Calculated properties

At the hybrid DFT (HSE06) level, Sr2AuAsO6 in C2/m shows a cell volume per atom of 13.2 Å^3/atom. According to rev-vdW-DF2, YGaI in P-3m1 has a cell volume per atom of 28.5 Å^3/atom. At the PET-OMat-S (machine-learned potential) level, Ti2WAl2 in C2/m (-1.2% biaxial strain parallel to (001)) shows a cell volume per atom of 15.9 Å^3/atom. At the DFT (PBEsol) level, Mn4C3O in R-3m shows a cell volume per atom of 8.4 Å^3/atom. According to DFT (r2SCAN), MnPd3Ag4 in Immm (without spin polarization) has a cell volume per atom of 15.6 Å^3/atom. In experiments on RbCuC2 (P42/mmc), the volume is 25.13 Å³/atom (diffraction). According to hybrid DFT (HSE06), RbCuC2 in P4_2/mmc has a cell volume per atom of 26.0 Å^3/atom. At the MACE-MPA-0 (machine-learned potential) level, Y2SiMoO8 in I-4 shows a cell volume per atom of 12.1 Å^3/atom. According to DFT (r2SCAN), BaLuP2O8 in P-3m1 (+1% biaxial strain parallel to (0001)) has a cell volume per atom of 15.8 Å^3/atom. At the SevenNet-0 (machine-learned potential) level, HfZrIr6B in F-43m (-1.5% biaxial strain parallel to (001)) shows a cell volume per atom of 14.7 Å^3/atom. According to DFT (r2SCAN), Ag8Cd in I4/mmm has a cell volume per atom of 17.6 Å^3/atom. According to DFT-LDA, tetradymite-type Bi2SeTe2 in R-3m has a cell volume per atom of 30.9 Å^3/atom. When PtSn (P63/mmc) is measured, the volume is 19.78 Å³/atom (diffraction). According to DFT (PBEsol), NiAs-type PtSn has a cell volume per atom of 20.0 Å^3/atom. At the SevenNet-l3i5 (machine-learned potential) level, MgZn5S5Se in P3m1 shows a cell volume per atom of 21.3 Å^3/atom. Experiment gives unstrained PtSe2 (P-3m1) a volume of 20.18 Å³/atom (diffraction). According to rev-vdW-DF2, sudovikovite (platinum diselenide) (-0.5% strain applied along the [11-20] axis) has a cell volume per atom of 20.5 Å^3/atom. At the hybrid DFT (HSE06) level, Hf5Al4 in P63/mcm shows a cell volume per atom of 19.3 Å^3/atom. At the r2SCAN+D3(BJ) level, ErSeBr in Pmmn (remark: not the ground state) shows a cell volume per atom of 30.1 Å^3/atom. At the HISS level, MgCrSi4O10 in P4/ncc shows a cell volume per atom of 12.0 Å^3/atom. According to PET-OMat-S (machine-learned potential), Ca3MgZn2N2P2 in Pm has a cell volume per atom of 17.9 Å^3/atom. According to DFT (PBEsol), PdPt5 in C2/m (-2.25% strain applied along the [010] axis) has a cell volume per atom of 14.8 Å^3/atom. At the DFT (r2SCAN) level, SrIrRhO6 in P-31m (remark: doubtful) shows a cell volume per atom of 13.9 Å^3/atom. In the lab, unstrained Hf3N4 (I-43d) shows a volume of 10.75 Å³/atom (diffraction). At the DFT (PBEsol) level, cubic hafnium(IV) nitride (-3% biaxial strain parallel to (110)) shows a cell volume per atom of 10.1 Å^3/atom. At the SevenNet-l3i5 (machine-learned potential) level, Mn2Mo in C2/m shows a cell volume per atom of 12.6 Å^3/atom. At the r2SCAN+rVV10 level, MoSnS2Se2 in C2/m shows a cell volume per atom of 22.3 Å^3/atom. At the PET-MAD-S 1.6 (machine-learned potential) level, BeSe2 in Pnnm (at 2 GPa) shows a cell volume per atom of 17.3 Å^3/atom. According to PET-MAD-S 1.6 (machine-learned potential), ordered CdHf0.5Zr0.5N2 in P2/m has a cell volume per atom of 12.6 Å^3/atom. Experimentally, CaGe2O5 (P-1) has a volume of 11.35 Å³/atom (diffraction). According to DFT (PBEsol), CaGe2O5 in P-1 has a cell volume per atom of 11.4 Å^3/atom. According to TPSS, Ga2SiGeO6 in P31m (at 12 GPa) has a cell volume per atom of 11.4 Å^3/atom. At the hybrid DFT (HSE06) level, HfBi in P2_13 shows a cell volume per atom of 23.7 Å^3/atom. At the r2SCAN+rVV10 level, La2Ir3RhGe4 in P-4m2 shows a cell volume per atom of 18.6 Å^3/atom. At the DFT (r2SCAN) level, Be2CuScTe4 in C2 shows a cell volume per atom of 26.5 Å^3/atom. At the PET-OMat-S (machine-learned potential) level, ordered PbHg1.5Zn0.5S3 in P3m1 shows a cell volume per atom of 28.6 Å^3/atom. At the DFT (PBEsol) level, TaNbW2Co8 in P3m1 (-1.5% uniaxial strain along [1-100]) shows a cell volume per atom of 11.8 Å^3/atom.